beta-cesium sulfate / PBEsol / a: 8.234 Å / lattice constant b: 6.200 Å / c: 10.876 Å [measured: a = 6.26 Å (oP28, on the paper's own axes)]
cubic europium titanate / PBEsol / formation energy: -3.26 eV atom⁻¹
B1 potassium bromide, cell and ions relaxed in r2SCAN+rVV10 / CAM-B3LYP / calculated direct gap E_g^dir: 8.47 eV [measured: band gap 7.4 eV]
monoclinic gallium telluride / r2SCAN+D3 / highest Γ-point phonon frequency including LO-TO splitting: 286 1/cm
hexagonal nickel(II) sulfide / BLYP (remark: in its own antiferromagnetic order) / net magnetic moment μ: 0.00 μ_B/atom
modified-fluorite ruthenium dioxide / vdW-DF3-opt2 / site-resolved spin magnetic moment of Ru: 0.00 Bohr magnetons
rock-salt sodium fluoride / HSE06 / high-frequency dielectric constant: 1.77 [measured: electronic permittivity 1.74 (rocksalt, long-wavelength electronic)]
orthorhombic La4310 in Cmce, orthorhombic / revPBE+D3 / volume per atom: 12.1 Å3/atom [measured: volume 12.16 Å³/atom (diffraction)]
Heusler MnNi2Sn, r2SCAN-optimized structure / RPA / cohesive energy (E_c): 3.82 eV atom⁻¹
demicheleite-(Cl) (bismuth sulfochloride) in Pnma, orthorhombic / B3LYP (remark: it relaxed far from the starting structure) / calculated direct gap E_g^dir: 3.00 eV [measured: band gap 1.89 eV (SbSI type)]
chalcopyrite cadmium tin arsenide in I-42d, tetragonal, cell and ions relaxed in r2SCAN+rVV10 / HSE06 / calculated direct gap E_g^dir: 0.27 eV [measured: band gap 0.26 eV (chalcopyrite)]
CaO5Te2 in P21/c, monoclinic / revPBE / static dielectric constant ε_0: 12.5 [measured: CaO5Te2 (phase not stated): static permittivity 19.3 (ceramic, at 10 GHz)]
hcp technetium in P63/mmc, hexagonal / BLYP / longitudinal acoustic velocity (v_L): 6.25 km s⁻¹ / transverse speed of sound: 3.31 km s⁻¹ / Debye temperature T_D: 446 K [measured: longitudinal speed of sound 6220 m/s (hcp, polycrystal, 298 K), transverse speed of sound 3270 m/s (hcp, polycrystal, 298 K), Debye temperature 454 K (compiled low-temperature limit)]
euclase (AlBeHO5Si) / r2SCAN+rVV10 / volume per atom: 8.6 Å3/atom [measured: volume 8.67 Å³/atom (diffraction)]
AuI (gold(I) iodide) in P42/ncm, tetragonal / PBE / volume per atom: 39.5 Å3/atom [measured: volume 32.48 Å³/atom (diffraction)]
spinel cadmium chromium sulfide / HSE06 / site-resolved spin magnetic moment of Cr: 2.87 Bohr magnetons [measured: ordered moment 3 μB (normal cubic spinel, single crystal, for Cr, 2 K, SQUID magnetometry)]